Calculated properties

When HfIrO₅₆Sc₁₅Si₁₅ in C2 is calculated with DFT (r2SCAN), the volume is 9.3 Å³ per atom.

When BaBr₆Cs₂Sr in P2₁/c is calculated with an estimate of Ce³⁺'s light (PBEsol ΔSCF and a learned potential's force constants, scaled to measurement), the estimated Ce³⁺ 5d→4f emission energy is 3.56 eV.

We ran DFT (r2SCAN) on the Cu₂Gd₄O(112) surface in I4/mmm and found that its work function Φ is 3.42 eV.

We ran DFT (r2SCAN) on the CSiV₂(10-11) surface in P6₃/mmc and found that its surface energy γ is 2.31 J m-2.